Calculated properties

[PBEsol+SOC] Au5Ag, (100) slab, about 14 Å thick ({111} on the underlying cubic axes), with Pt for the outermost Au: vacuum work function = 5.7 eV
[DFT-LDA] TiTaCN in R3m, (11-20) slab, 9.2 Å film: vacuum work function = 3.9 eV
[GGA-PBEsol] CoCrS2Br2, V(Co)^{0} defect in a sheet, 36-atom cell (remark: doubtful): vacuum work function = 5.5 eV
[GGA-PBEsol] C40 TaSi2 in P6422, (0001) surface, 4.4 Å film: vacuum work function = 4.4 eV; vs lab value: TaSi2 (P6222): work function = 4.71 eV (298 K)
[PBE+D3(BJ)] beta′-CuZn, (110) slab, 12.4 Å film: vacuum work function = 4.7 eV
[GGA-PBEsol] WMoN in I-4m2, (100) slab, 6.3 Å film: vacuum work function = 4.1 eV
[GGA-PBEsol] TaNbAsP in Imm2, (010) surface, 6.8 Å film: vacuum work function = 4.7 eV
[GGA-PBEsol] Pd in Fm-3m, (111) surface, 8.9 Å film: vacuum work function = 5.4 eV; vs lab value: work function = 5.55 eV ((111) face)
[DFT-LDA] indium in Im-3m, (110) slab, 13.4 Å film: vacuum work function = 4.1 eV; vs lab value: In (tetragonal, I4/mmm): work function = 4.12 eV
[GGA-PBE] Fe2Co, (001) film, about 12 Å thick ({110} on the underlying cubic axes), with Mo for the outermost Fe: vacuum work function = 5.4 eV
[rev-vdW-DF2] CoPt in R-3m, (11-20) slab, 9.3 Å film: vacuum work function = 5.0 eV
[GGA-PBE] DyGa2 in P6/mmm, (11-20) surface, 4.3 Å film: vacuum work function = 3.8 eV